DFT results

compound; space group; measured; method; remark; result
Cs2ZrF6; Fm-3m, #225; -; r2SCAN meta-GGA; -; K0 15 GPa
BaCu2SnS4; Ama2, #40; -; r2SCAN+rVV10; -; average volume per atom 23.0 Å^3/atom
Pb5CuF12; Cmm2; -; r2SCAN meta-GGA; -; ΔEf -2.40 eV per atom
Na2SO4; I-42m; Na2SO4 (Cmcm): volume 12.57 Å³/atom (diffraction); HSE06 hybrid DFT; -; average volume per atom 16.2 Å^3/atom
PrAgS2; P-421m, #113; -; r2SCAN meta-GGA; 4f moments left out; net spin moment 0.00 μB/atom
Rb4CrSe3; Cc, #9; -; r2SCAN meta-GGA; -; "mass per unit volume 3.45 g/cc; energy relative to competing phases 66 meV/atom; cohesive energy of the solid 2.84 eV per atom"
BiCd2O2(AsO4); Cmc21; -; r2SCAN meta-GGA; -; "mass per unit volume 7.09 g/cc; energy relative to competing phases -33 meV/atom; cohesive energy of the solid 3.84 eV per atom"
RaMgCl4; I41/a; -; r2SCAN+rVV10; -; average volume per atom 29.7 Å^3/atom
LiOH·4H2O; Cm, #8; -; r2SCAN+D4; -; net spin moment 0.00 μB/atom
CoF2; P-31m, #162; CoF2 (P42/mnm): density 4.43 g/cm³; r2SCAN+U; -; "mass per unit volume 4.69 g/cc; energy relative to competing phases 31 meV/atom"
LuMoCS; Pmmn, #59; -; GGA-PBE; -; K0 144 GPa
Co3IrBe4; Cmmm, #65; -; GGA-PBE; -; computed energy gap 0.00 eV